{"compound": "tetragonal ScCu₂O₄", "space_group": "I4₁/a", "method": "MACE-MPA-0 (machine-learned potential)", "mean atomic volume [Å^3/atom]": 10}
{"compound": "rhombohedral W₂RuAl₃", "space_group": "R3̄m", "method": "r2SCAN meta-GGA", "mean atomic volume [Å^3/atom]": 14}
{"compound": "tetragonal Ba₂GaNbO₆", "space_group": "P4/mmm", "system": "-1.6% [100] uniaxial strain", "method": "HSE06 hybrid DFT", "mean atomic volume [Å^3/atom]": 13}
{"compound": "orthorhombic SbSeI", "space_group": "Pnma", "system": "(001) in-plane biaxial strain of +0.75%", "method": "DFT-LDA", "mean atomic volume [Å^3/atom]": 30, "measured": "unstrained SbSeI (Pnma): volume = 31.15 Å³/atom (diffraction)"}
{"compound": "rhombohedral Be₂Mg₅S₄Se₃", "space_group": "R3m", "method": "DFT (PBEsol)", "mean atomic volume [Å^3/atom]": 21}
{"compound": "tetragonal TaMoCo₅Ni", "space_group": "P4/mmm", "method": "r2SCAN meta-GGA", "mean atomic volume [Å^3/atom]": 12}
{"compound": "cubic Rb₂LiNF₆", "space_group": "Fm3̄m", "method": "SCAN+rVV10", "mean atomic volume [Å^3/atom]": 13}
{"compound": "monoclinic In₃GaP₃Sb", "space_group": "Cm", "system": "+1.5% [010] uniaxial strain", "method": "PET-OMAD-S (machine-learned potential)", "mean atomic volume [Å^3/atom]": 26}
{"compound": "cubic TaRhCoZn", "space_group": "F4̄3m", "system": "(110) in-plane biaxial strain of +2.4%", "method": "DFT (PBEsol)", "mean atomic volume [Å^3/atom]": 14}
{"compound": "hexagonal BI₃", "space_group": "P6₃/m", "system": "at 8 gigapascals", "method": "PET-OMat-S+D3(BJ) (machine-learned potential)", "mean atomic volume [Å^3/atom]": 26, "measured": "BI3 (P63/m) at ambient pressure: volume = 38.48 Å³/atom (diffraction)"}
{"compound": "orthorhombic PbGe₂SeTe₂", "space_group": "Immm", "method": "PET-OMat-S (machine-learned potential)", "mean atomic volume [Å^3/atom]": 28}
{"compound": "orthorhombic CoB₄O₇", "space_group": "Cmcm", "system": "spin-unpolarized", "method": "DFT (PBEsol)", "mean atomic volume [Å^3/atom]": 7}
{"compound": "triclinic C₁₀H₈BCl₂N₂", "space_group": "P1̄", "system": "at 2 gigapascals", "method": "rVV10", "mean atomic volume [Å^3/atom]": 10, "measured": "C10H8BCl2N2 (P-1) at ambient pressure: volume = 11.18 Å³/atom (100 K, diffraction)"}
{"compound": "monoclinic Ga₂AlPSe₃", "space_group": "Cm", "method": "DFT (PBEsol)", "mean atomic volume [Å^3/atom]": 23}
{"compound": "Ti8MnWCo2", "space_group": "C2/m", "method": "SevenNet-l3i5 (machine-learned potential)", "mean atomic volume [Å^3/atom]": 15}
{"compound": "In5AlP5Sb", "space_group": "Pmm2", "method": "DFT (PBEsol)", "mean atomic volume [Å^3/atom]": 26}
{"compound": "tetragonal Sc₄Pt₃Zn", "space_group": "P4/mmm", "system": "(001) in-plane biaxial strain of +1.6%", "method": "SG4", "mean atomic volume [Å^3/atom]": 18}
{"compound": "tetragonal WBi₂", "space_group": "I4/mcm", "method": "r2SCAN meta-GGA", "mean atomic volume [Å^3/atom]": 24}
{"compound": "monoclinic In₂Ga₂Te₃O₃", "space_group": "Cm", "method": "r²SCAN+D3(BJ)", "mean atomic volume [Å^3/atom]": 23}
{"compound": "orthorhombic InAlNSb", "space_group": "Pmc2₁", "method": "DFT (PBEsol)", "mean atomic volume [Å^3/atom]": 20}
{"compound": "rhombohedral Al₆Si₅", "space_group": "R3̄c", "system": "at 5 gigapascals", "method": "HSE06 hybrid DFT", "mean atomic volume [Å^3/atom]": 18}
{"compound": "CoPt", "space_group": "P4/nmm", "method": "r2SCAN meta-GGA", "mean atomic volume [Å^3/atom]": 13, "measured": "CoPt (P4/mmm): volume = 13.34 Å³/atom (diffraction)"}
{"compound": "triclinic C₄H₄N₂O₃", "space_group": "P1̄", "method": "HSE06+D3", "mean atomic volume [Å^3/atom]": 9, "measured": "volume = 9.08 Å³/atom (150 K, diffraction)"}
{"compound": "rhombohedral Ag₃CuBr₈", "space_group": "R3̄m", "system": "at 4 gigapascals", "method": "MACE-MPA-0 (machine-learned potential)", "mean atomic volume [Å^3/atom]": 24}
{"compound": "ZrNAt", "space_group": "Pmmn", "method": "vdW-DF2", "mean atomic volume [Å^3/atom]": 28}
{"compound": "rhombohedral CdSn₃Se₄", "space_group": "R3̄m", "method": "PET-OMAD-S (machine-learned potential)", "mean atomic volume [Å^3/atom]": 25}
{"compound": "monoclinic Sc₆Bi₄SeS", "space_group": "C2", "method": "DFT (PBEsol)", "mean atomic volume [Å^3/atom]": 24}
{"compound": "CsHgN3O6", "space_group": "R3", "system": "-1.5% biaxial strain in the (0001) plane", "method": "HSE06 hybrid DFT", "mean atomic volume [Å^3/atom]": 16}
{"compound": "tetragonal K₂BaTa₂O₇", "space_group": "I4/mmm", "method": "SevenNet-0 (machine-learned potential)", "mean atomic volume [Å^3/atom]": 15}
{"compound": "monoclinic H₃PS₄", "space_group": "Cm", "method": "rev-vdW-DF2", "mean atomic volume [Å^3/atom]": 20}
{"compound": "cubic Be₃CdS₄", "space_group": "P4̄3m", "method": "PBEsol+D3(BJ)", "mean atomic volume [Å^3/atom]": 16}
{"compound": "GaBiS", "space_group": "C2/m", "system": "-0.5% biaxial strain in the (100) plane", "method": "HSE06+D3", "mean atomic volume [Å^3/atom]": 28}